DFT results

rhombohedral C2HfSi (R3m) by GLLB-SC (remark: doubtful) → electron effective mass 0.55 m_e
monoclinic LaMg4NaP4 (P2/m) by LDA → electron effective mass 0.42 m_e
hexagonal CaO2Zn (P-6m2) by PBE → density 3.963 g/cm³, mean distance to the nearest neighbour 2.193 Å, lattice constant a 3.799 Å, lattice constant c 4.609 Å, mean distance from the Ca site to its 5 nearest neighbours 2.238 Å
face-centered cubic Li by MACE-MPA-0 (machine-learned potential) → volume 20.0 Å³/atom [experiment: volume 21.35 Å³/atom (diffraction)]
orthorhombic CGeNbSn (Pmm2) by PET-OMat-S (machine-learned potential) (remark: doubtful: it relaxed to a cell whose proportions differ from the given one's by over 8%) → lowest optical phonon at the zone centre (negative if imaginary) 44.46 cm⁻¹
orthorhombic NiPdSi2 (Pmn21) by PBEsol → density of states within about 0.2 eV of the Fermi level 0.292 states/eV per atom
tetragonal LaMnZn2 (P4/mmm) by PBE → density of states within about 0.2 eV of the Fermi level 0.768 states/eV per atom, spin polarisation near the Fermi level -9.15 %, largest spin moment on one atom 3.349 μB
monoclinic SSeSn (Pc) by MS2 (remark: doubtful: it includes the strain energy of another functional's geometry) → formation energy -0.36 eV/atom